Q: What does DFT-LDA give for AlSnTe3 in P-31m (-1% biaxial strain in the (0001) plane)?
A: The strain energy per atom is 2.277 meV per atom and the average in-plane normal stress (+ tensile, − compressive) is -1.148 GPa.

Q: What does SevenNet-l3i5 (machine-learned potential) give for Cr2O in P-3m1 (remark: not the ground state)?
A: The volume per atom is 14.8 Å³/atom.

Q: What does GGA-PBEsol give for As2Ba2Mg2O in P63/mmc?
A: The bulk modulus K is 52 GPa.

Task: estimate the HSE result for Cu2MnTiS2Se2 in Fmm2 (remark: not the ground state).
Answer: ΔH_f -0.88 eV per atom

Q: What does MS-B86bl give for AuCu4InSn2 in Pmm2 (remark: doubtful: it includes the strain energy of another functional's geometry)?
A: The alloy formation enthalpy from the Pmm2 parent compounds AuCu4Sn3 and AuCu4In3 is 3.695 meV per atom.

Q: What does SG4 give for Pb2SSe3 in Pm?
A: The ΔH_f is -0.22 eV per atom.

Task: estimate the GGA-PBEsol result for Pb3STe3Zn in Amm2 (remark: doubtful).
Answer: ε_s 43.0

Q: What does r²SCAN give for Al3GaN4 in P-43m (+1.5% biaxial strain in the (001) plane)?
A: The theoretical density is 3.974 g/cc, the ⟨d_NN⟩ is 1.907 Å, the minimum first-shell coordination distance d_min of Al is 1.900 Å, the longest Al bond length in the first coordination shell is 1.900 Å and the strain perpendicular to the (001) plane is -1.640 %.

Task: estimate the rev-vdW-DF2 result for HfS8Ti2Zr in P3m1 (remark: doubtful: the gap is so narrow that the bands may be inverted).
Answer: orientationally averaged effective hole mass (harmonic average) 0.719 m₀

Q: What does DFT-LDA give for AgCNO in Cmcm (+1.6% biaxial strain in the (010) plane) (remark: doubtful: it relaxed to a cell whose proportions differ from the given one's by over 8%)?
A: The lowest zone-centre optic mode frequency (negative when imaginary) is 22.05 1/cm.

Q: What does r2SCAN+D3(BJ) give for Bi2Br2STe in P3m1 (remark: without LO-TO splitting)?
A: The maximum zone-center phonon frequency (no LO-TO splitting) is 241 1/cm.

Q: What does r²SCAN give for Ba2Br6KNa in R3 (+1.5% biaxial strain in the (0001) plane, other dimensions held)?
A: The ⟨d_NN⟩ is 3.121 Å, the minimum first-shell coordination distance d_min of Ba is 3.215 Å and the longest Ba bond length in the first coordination shell is 3.280 Å.

Task: estimate the GGA-PBEsol result for K2Na4BiAs in Pmm2.
Answer: lowest zone-centre optic mode frequency (negative when imaginary) 39.96 1/cm

Task: estimate the r²SCAN result for Ga3AlSbAs3 in Pm.
Answer: lowest zone-centre optic mode frequency (negative when imaginary) 49.32 1/cm

Q: What does HSE give for B2O6PbSi in R-3 (on the lattice of PbB2GeO6)?
A: The theoretical band gap is 5.59 eV.

Task: estimate the GGA-PBEsol result for stannite Cu2HgGeS4 in I-42m (+2.25% shear strain between [001] and [110]).
Answer: strain energy per atom 1.189 meV per atom and shear stress σ_s 0.870 GPa

Q: What does CHGNet 0.3.0 (machine-learned potential) give for TaNbPt2Pd8 in C2/m?
A: The lowest zone-centre optic mode frequency (negative when imaginary) is 24.08 1/cm.

Q: What does vdW-DF-cx give for CaI3In in Cmcm?
A: The volume per atom is 38.4 Å³/atom.

Task: estimate the r²SCAN result for CoMn2Sn in F-43m (+2.4% uniaxial strain along [111]).
Answer: near-Fermi-level density of states (DOS, window half-width ≈ 0.2 eV) 0.210 states/eV per atom, mean carrier speed at the Fermi energy 8.127 10⁵ m/s, spin polarization P close to the Fermi level 57.02 %, highest spin moment of any atom 3.927 Bohr magnetons, strain energy per atom 4.099 meV per atom and uniaxial stress σ (positive in tension) 3.549 GPa

Task: estimate the GGA-PBEsol result for Ca3YPt4Cd2 in C2.
Answer: near-Fermi-level density of states (DOS, window half-width ≈ 0.4 eV) 0.441 states/eV per atom, isotropic shear modulus μ (Hill approximation) 32.97 GPa, VRH-averaged elastic modulus E 88.08 GPa, maximum zone-centre vibrational frequency of the computational cell 227.2 1/cm, alloy formation enthalpy from the Immm parent compounds Ca2Pt2Cd and Y2Pt2Cd -1.582 meV per atom and Poisson's ratio ν_H in the Hill approximation 0.336

Task: estimate the PET-OMat-S (machine-learned potential) result for K2Sr2AsP in P-4m2 (remark: without LO-TO splitting).
Answer: maximum zone-center phonon frequency (no LO-TO splitting) 188 1/cm

Task: estimate the HSE result for GeSi3 in P2/m (-1.5% biaxial strain in the (010) plane, other dimensions held) (remark: without LO-TO splitting).
Answer: maximum zone-center phonon frequency (no LO-TO splitting) 530 1/cm
Measurements on Si0.75Ge0.25 (diamond-type random alloy, Fd-3m) find a highest zone-centre phonon of 502 cm⁻¹ (film, 300 K, Raman scattering).

Q: What does WC give for D022-GaMn3 in I4/mmm (+2% uniaxial strain along [001])?
A: The theoretical band gap is 0.00 eV.
In experiments on unstrained GaMn3 (tetragonal DO22, I4/mmm), the band gap is 0 eV (a metal, no gap).

Q: What does MACE-MPA-0 (machine-learned potential) give for CGaW2 in P63/mmc (at 3 GPa)?
A: The lowest zone-centre optic mode frequency (negative when imaginary) is 55.60 1/cm.